DFT results

GGA-PBE run on monoclinic BiFe₂SbO₆ [Cm], (100) biaxial strain, ε = -2% finished: distance from antimony to the furthest atom in its first coordination sphere = 2.095 angstrom, (100) out-of-plane strain = 0.564 %
rigid-ion Morse (force field) run on cubic BaSrTi₂O₆ [Fm3̄m], at 2.5 gigapascals finished: V/N = 12.3 Å^3/atom
LAK run on hexagonal Sc₂LuAlO₆ [P6̄m2], at 6 gigapascals finished: V/N = 11.9 Å^3/atom
GGA-PBE run on NbZr2O6 [P-3m1], -1% biaxial strain in the (11-20) plane finished: (112̄0) out-of-plane strain = 1.011 %
r²SCAN run on rhombohedral LiOH [R3m] (remark: without LO-TO splitting) finished: ω_max(Γ) = 3698 cm^-1; vs expt.: LiOH (P4/nmm): highest zone-centre phonon = 3678 cm⁻¹ (powder, infrared absorption)
CHGNet 0.3.0 (machine-learned potential) run on tetragonal Sr₂HfTiO₆ [P4/mmm], (100) biaxial strain, ε = -1% finished: E_strain = 2.587 meV/atom, average in-plane normal stress (+ tensile, − compressive) = -3.062 GPa
r²SCAN+D3(BJ) run on BiOBr [P4/nmm], on the lattice of BiOCl finished: effective mass of electrons = 0.41 m0
SCAN run on monoclinic CuAlSSe [Cc] finished: computed E_g (direct) = 1.843 eV
GGA-PBE run on monoclinic Ni₃Al₄ [C2/m], uniaxially strained by -1% along [010] finished: electronic density of states near the Fermi level (within about 0.2 eV) = 0.492 states/eV per atom
PET-MAD-S 1.6+D3(BJ) (machine-learned potential) run on zinc-blende BeSe [F-43m], -3.6% uniaxial strain along [111] finished: V/N = 16.5 Å^3/atom
GGA-PBE run on BiSb3Se2Te4, sheet, +0.5% biaxial strain in its plane finished: conduction band minimum below the vacuum level = 4.55 eV
WC run on TlPbBr3 [Pm-3m] (remark: doubtful) finished: effective mass of electrons = 0.18 m0
GGA-PBE run on trigonal GaAlN₂ [P3m1], (0001) biaxial strain, ε = +2% finished: (0001) out-of-plane strain = -0.969 %
GGA-PBEsol run on monoclinic Hf₂ZrTiO₈ [Pm], uniaxially strained by -0.8% along [010] finished: distance from titanium to the furthest atom in its first coordination sphere = 2.276 angstrom, average transverse strain = 0.208 %
GGA-PBE run on CdO, 2D form (remark: doubtful) finished: geometric thickness (center to center of the outermost atoms) = 0.315 angstrom
GGA-PBE run on tetragonal ZrHfO₄ [P4̄m2], (001) biaxial strain, ε = +1% (remark: without LO-TO splitting) finished: ω_max(Γ) = 619 cm^-1
BLYP run on hexagonal BN, (0001) biaxial strain, ε = +1% finished: computed E_g (direct) = 3.514 eV; vs expt.: BN (hexagonal (layered), P63/mmc): smallest direct gap = 6.42 eV (film, 300 K, photocurrent excitation spectroscopy)
r²SCAN run on tetragonal AlBN₂ [P4̄m2] (remark: doubtful) finished: m_h* (harmonic average over directions) = 0.717 m0
MACE-MPA-0+D3(BJ) (machine-learned potential) run on Sr3ZrTi2O9 [P-3m1] finished: compression modulus = 170 GPa
GGA-PBEsol run on tetragonal BaCrSb₂ [I4/mmm], at 4.5 gigapascals finished: magnetic moment per atom = 0.00 μB per atom
DFT-LDA run on rhombohedral CdZnO₂ [R3̄m] finished: E − E(P4̄m2) = 34.76 meV/atom
GGA-PBEsol run on orthorhombic Ba₂SrTi₃O₉ [Amm2], +2.4% biaxial (001) strain at constant perpendicular cell length finished: E_strain = 15.85 meV/atom, average in-plane normal stress (+ tensile, − compressive) = 8.105 GPa
GGA-PBE run on tetragonal La₂NiGaSb₄ [P4̄m2] finished: density ρ = 7.256 g/cc, mean nearest-neighbor separation = 2.982 angstrom, cell parameter a = 4.453 angstrom, unit-cell edge length c = 10.31 angstrom, average nearest-neighbor distance at the 4-coordinate Ga site = 2.736 angstrom
GGA-PBE run on tetragonal SrAl₂ZrO₆ [P4/mmm] finished: m_h* (harmonic average over directions) = 0.800 m0